First-principles data

compound & symmetry & measured & method & remark & calculated bandgap energy [eV] \\
\hline
orthorhombic NdPS & No. 62 & - & DFT-HSE06 & 4f levels left out & 0.78 \\
cubic Pa₂Pb₂O₇ & No. 227 & - & DFT-HSE06 & - & 2.74 \\
tetragonal BiInPd₆ & No. 123 & - & DFT-r2SCAN & - & 0.00 \\
monoclinic VMn₂O₅ & No. 15 & - & DFT-HSE06 & - & 1.92 \\
chalcopyrite AlCuS₂ & - & band gap 3.5 eV (optical absorption and thermoreflectance) & DD-RSH-CAM with spin-orbit coupling & - & 3.94 \\
α-Mo₃Gd₂O₁₂ & - & - & DFT-HSE06 & - & 4.70 \\
tetragonal LiBO₂ & - & LiBO2 (P21/c): optical gap 7.56 eV (vacuum-UV transmission cutoff) & DFT-HSE06 & - & 9.21 \\
Mg7Ga4 & P-6m2 & - & DFT-r2SCAN & - & 0.00 \\